{"compound": "CoTeI", "space_group": "Pmmn", "method": "r2SCAN+rVV10", "states at the Fermi level [per eV per atom]": 0.28}
{"compound": "Rb4BeO3", "space_group": "P-1", "method": "r2SCAN", "elastic constant (C24) [GPa]": 10.8, "elastic constant (C25) [GPa]": 0.5, "elastic constant (C26) [GPa]": -1.6, "elastic constant (C34) [GPa]": -0.3, "elastic constant (C35) [GPa]": -0.4, "elastic constant (C36) [GPa]": -4.9}
{"compound": "Pd4SrBaGe2", "space_group": "P-6m2", "method": "r2SCAN", "states at the Fermi level [per eV per atom]": 0.51}
{"compound": "PdRh2Nb2", "space_group": "C2/m", "method": "r2SCAN", "field gradient Vzz (Nb) [×10²¹ V/m²]": 1.47, "field gradient's asymmetry (Nb)": 0.03, "quadrupole coupling size (Nb) [MHz]": 11.4, "highest NQR line (Nb) [MHz]": 1.90, "field gradient Vzz (Rh) [×10²¹ V/m²]": -1.50, "field gradient's asymmetry (Rh)": 0.75}
{"compound": "Fe17Pr2N3", "space_group": "R-3m", "method": "r2SCAN", "net moment without 4f moments [μB per formula unit]": 44.92, "magnetisation without 4f moments [T]": 1.84, "spin polarisation at Fermi level percent without 4f moments": -1}
{"compound": "MgGd2O2Se2", "space_group": "P4_2/nmc", "method": "HSE06", "calculated band gap [eV]": 3.35}
{"compound": "Cu6RhNiSr2", "space_group": "R-3", "method": "r2SCAN", "remark": "metallic, and in good metals electrons carry most of the heat", "bulk over shear modulus": 3.07, "longitudinal sound speed [km/s]": 4.30, "transverse sound speed [km/s]": 2.05, "mean sound speed [km/s]": 2.30, "Debye temperature [K]": 264, "minimum lattice thermal conductivity [W/(m K)]": 0.69}
{"compound": "CuRh2La2", "space_group": "Immm", "method": "r2SCAN", "resistivity times mean free path along worst axis [×10⁻¹⁶ Ω m²]": 23.6}
{"compound": "PdBiCa2O6", "space_group": "P2_1/c", "method": "r2SCAN", "bulk modulus [GPa]": 145}
{"compound": "InV2C", "space_group": "R-3m", "method": "r2SCAN", "quadrupole coupling size (In) [MHz]": 408, "highest NQR line (In) [MHz]": 68.0, "field gradient Vzz (C) [×10²¹ V/m²]": 0.24, "field gradient's asymmetry (C)": 0.14}
{"compound": "OsNaTeO6", "space_group": "P312", "method": "r2SCAN", "formation energy [eV per atom]": -1.27}
{"compound": "BiAlGeO5", "space_group": "C2/c", "method": "r2SCAN shifted to the HSE06 gap", "refractive index at long wavelengths": 2.06, "electronic permittivity": 4.24, "refractive index at 589 nm": 2.11, "birefringence at long wavelengths": 0.059, "birefringence at 589 nm": 0.057, "Abbe number": 27}
{"compound": "P4N4F8", "space_group": "P2_1/c", "measured": "volume 15.58 Å³/atom (diffraction)", "method": "r2SCAN+rVV10", "volume [Å³ per atom]": 13.4}
{"compound": "Cu2Pt3La", "space_group": "P6/mmm", "method": "r2SCAN", "unscreened plasma energy of free electrons [eV]": 4.42, "least unscreened plasma energy over polarisations [eV]": 3.94, "plasmonic quality −ε1/ε2 at 633 nm": 0.18, "sunlight absorbed by an opaque piece [%]": 40, "daylight through a 10 nm film [%]": 21, "width of hyperbolic range [eV]": 0.00}
{"compound": "TcAg2F6", "space_group": "P4_2/mnm", "method": "r2SCAN", "net magnetic moment [μB per atom]": 0.33}
{"compound": "AlSc3N", "space_group": "Cmmm", "method": "r2SCAN", "wavelength (dip in reflectance) [nm]": 720, "reflectance (dip in reflectance) [%]": 45}
{"compound": "Bi2Au2Ag3", "space_group": "C2/m", "method": "r2SCAN", "mean Bader charge (Ag) [e]": 0.05, "mean Bader charge (Au) [e]": -0.52, "mean Bader charge (Bi) [e]": 0.44}
{"compound": "In2Te3O9", "space_group": "Pnma", "method": "r2SCAN shifted to the HSE06 gap", "onset of direct absorption at 1 per μm [eV]": 4.38, "calculated onset above band gap [eV]": 0.05, "onset of direct absorption at 10 per μm [eV]": 4.71, "direct absorption at 589 nm [per μm]": 0.00, "efficiency of an ideal solar cell 0.5 μm thick by direct absorption [%]": 0.0}
{"compound": "BiAg2BaSb", "space_group": "P4/nmm", "method": "r2SCAN+rVV10", "remark": "metallic, and in good metals electrons carry most of the heat", "bulk over shear modulus": 2.55, "longitudinal sound speed [km/s]": 3.23, "transverse sound speed [km/s]": 1.64, "mean sound speed [km/s]": 1.84, "Debye temperature [K]": 181, "minimum lattice thermal conductivity [W/(m K)]": 0.39}
{"compound": "ZrSc3P3", "space_group": "P2_13", "method": "r2SCAN", "bulk modulus [GPa]": 115}
{"compound": "Ga2CuAsSe2", "space_group": "Cmc2_1", "method": "r2SCAN", "shear modulus [GPa]": 32.1, "Young's modulus [GPa]": 82.4, "Poisson ratio": 0.28, "density [g/cm³]": 5.36, "hydrostatic bulk modulus [GPa]": 63.7, "universal anisotropy index": 0.28}
{"compound": "Mg6In2Al", "space_group": "C2/c", "method": "r2SCAN", "volume [Å³ per atom]": 22.1}
{"compound": "CdLiNaF4", "space_group": "Imma", "method": "r2SCAN", "calculated least direct gap [eV]": 4.85}
{"compound": "GaLiCs2As2", "space_group": "Ibam", "method": "r2SCAN+rVV10", "energy above hull [meV/atom]": 0.0, "cohesive energy [eV/atom]": 2.78, "density [g/cm³]": 4.76}